crystal, space group, system, theory, calculated band gap [eV], expt.
wurtzite-derived Zn3WN4, -, ε_biax = -3.6% in the (100) plane, PBE0@PBE, 4.78, "unstrained Zn3WN4 (Pmn21): band gap = 4.0 eV (powder, diffuse reflectance)"
orthorhombic Hf1 Pt1 Si2, Pmc21, ε_biax = -1.2% in the (010) plane, GGA-PBE, 0.00, -
YScAl2N4, Pmm2, -2% biaxial strain in the (001) plane, HSE03, 1.53, -
orthorhombic ordered Al0.5In0.5N, Amm2, -, HSE06@PBE, 1.14, "Al0.5In0.5N (alloy, wurtzite, P63mc): optical gap = 2.56 eV (film, sputtered on sapphire, degenerate n-type 10^20-10^21 cm-3, Burstein-Moss shifted)"
BaAg2As2, I4/mmm, -, GGA-PBE, 0.00, -
tetragonal ordered Mg0.5Cd0.5S, P4/mmm, -, HSE, 1.23, -
GeSi5, Cm, -, PBE0@PBE, 1.54, -
In2SeS, P-6m2, "+1.5% biaxial strain in the (0001) plane, other dimensions held", PBE0@PBE, 1.61, -
HfGe3, I4/mmm, -, r²SCAN, 0.00, -
rhombohedral ordered Zn0.5Cd0.5Se0.25Te0.75, R3m, ε_biax = -3.6% in the (0001) plane, GGA-PBE, 0.31, -
monoclinic ordered Hf0.25Ti0.75O2, C2/m, ε_biax = +2% in the (100) plane, GGA-PBEsol, 1.88, -
As3 P3 Si4 Sn2, -, isolated sheet, HSE06@PBE, 2.24, -